Mg<sub>2</sub>MnCdSeTe<sub>3</sub> (Pm, #6) by EV93 (remark: not the ground state) => magnetization M 0.6 Bohr magnetons per atom
MnRu5Ga4 (P4/mmm), on the lattice of MnCo5Ga4 by DFT (PBEsol) => magnetization M 0.2 Bohr magnetons per atom
Heusler FeCo<sub>2</sub>Ga by HSE06 hybrid DFT => magnetization M 1.5 Bohr magnetons per atom; vs measured: saturation moment per atom = 1.3 μB (low temperature compared to Tc, SQUID magnetometry)
FeCu<sub>3</sub>C<sub>6</sub>N<sub>6</sub> (P-31m, #162) by HSE06 hybrid DFT => magnetization M 0.1 Bohr magnetons per atom
TaRe3Se6Te2 (P-6m2) by rev-vdW-DF2 => magnetization M 0.0 Bohr magnetons per atom
europium hydride chloride (P4/nmm, #129), +0.5% uniaxial strain along [110] by HSE06 hybrid DFT => magnetization M 2.3 Bohr magnetons per atom
infinite-layer YNiO<sub>2</sub> by DFT (PBEsol) (remark: doubtful) => magnetization M 0.0 Bohr magnetons per atom
L10 NiFe (P4/mmm) by DFT-LDA => magnetization M 1.6 Bohr magnetons per atom; vs measured: NiFe (alloy, Fm-3m): saturation moment per atom = 1.64 μB (magnetic induction)
Ti<sub>3</sub>MoRu<sub>3</sub>Co (P4mm, #99), +1% biaxial strain in the (100) plane by HSE06 hybrid DFT => magnetization M 0.3 Bohr magnetons per atom
Mo<sub>2</sub>FeGaN (P4/mmm, #123), on the lattice of Cr2FeGaN by DFT (PBEsol) => magnetization M 0.2 Bohr magnetons per atom
C<sub>4</sub>H<sub>12</sub>CuN<sub>2</sub>O<sub>4</sub> (P2<sub>1</sub>/c, #14), at 2 GPa by PBEsol+U+SOC => magnetization M 0.0 Bohr magnetons per atom
MnN<sub>2</sub>Se<sub>2</sub> (P-3m1, #164), -1.5% biaxial strain in the (0001) plane by HSE06 hybrid DFT => magnetization M 0.6 Bohr magnetons per atom
BaMnSb<sub>2</sub> (P4/nmm, #129), on the lattice of SrMnSb2 by DFT-LDA => magnetization M 0.0 Bohr magnetons per atom
Hf<sub>2</sub>CrPt (P4/mmm, #123) by HSE06 hybrid DFT => magnetization M 0.3 Bohr magnetons per atom
V2RhSbO6 (P1) by PBE+U => magnetization M 0.0 Bohr magnetons per atom
Co<sub>3</sub>Ni<sub>3</sub>Cu<sub>2</sub> (Pmn2<sub>1</sub>, #31), +2.25% shear strain between [010] and [100] by r2SCAN meta-GGA => magnetization M 0.9 Bohr magnetons per atom
UO<sub>2</sub>Br (Cmcm, #63), +2.4% uniaxial strain along [100] by DFT-LDA => magnetization M 0.2 Bohr magnetons per atom
CoNiAgCu (Pmm2, #25), +1% uniaxial strain along [001], other dimensions held by DFT (PBEsol) => magnetization M 0.5 Bohr magnetons per atom
Pd<sub>3</sub>Co (P6<sub>3</sub>/mmc, #194) by r²SCAN-L => magnetization M 0.8 Bohr magnetons per atom; vs measured: Pd3Co (alloy, Fm-3m): saturation moment per atom = 0.85 μB (magnetic induction)
CMn2 (C2/m), up-up-down-down spin configuration by HSE06 hybrid DFT => magnetization M 0.0 Bohr magnetons per atom
KTlMnSnI<sub>6</sub> (R3, #146), on the lattice of TlAgMnSnI6 by DFT-LDA => magnetization M 0.5 Bohr magnetons per atom
HfCo<sub>2</sub>Sn (P4<sub>2</sub>/mmc, #131) by DFT (PBEsol) (remark: doubtful) => magnetization M 0.3 Bohr magnetons per atom; vs measured: HfCo2Sn (Fm-3m): saturation moment per atom = 0.3875 μB
Zr<sub>5</sub>Au<sub>4</sub>Co (P4/mmm, #123) by vdW-DF => magnetization M 0.1 Bohr magnetons per atom
CoPtCu<sub>6</sub> (P-6m2, #187) by r2SCAN meta-GGA => magnetization M 0.2 Bohr magnetons per atom
KReF<sub>6</sub> (Fm-3m, #225), +1% uniaxial strain along [110] by WC => magnetization M 0.2 Bohr magnetons per atom
VMoFe<sub>2</sub>As<sub>4</sub> (Pm, #6) by HISS => magnetization M 0.9 Bohr magnetons per atom
RhNi<sub>3</sub>Ag<sub>4</sub> (R3m, #160) by N12 => magnetization M 0.1 Bohr magnetons per atom
Bi2RuFeO6 (P4/mmm), at 20 GPa by DFT (PBEsol) => magnetization M 0.3 Bohr magnetons per atom
vanadium(II) selenide (Cmcm, #63) by vdW-DF-cx => magnetization M 0.0 Bohr magnetons per atom
SrCoGaO6 (P312), on the lattice of SrIrGaO6 by r2SCAN meta-GGA => magnetization M 0.4 Bohr magnetons per atom
UAuP<sub>2</sub> (I4/mmm, #139) by LDA (VWN) (remark: doubtful) => magnetization M 0.0 Bohr magnetons per atom
CoPd (R-3m) by DFT (PBEsol) => magnetization M 1.1 Bohr magnetons per atom; vs measured: CoPd (Fm-3m): saturation moment per atom = 1.16 μB (extrapolated to 0 K and infinite field, magnetic induction)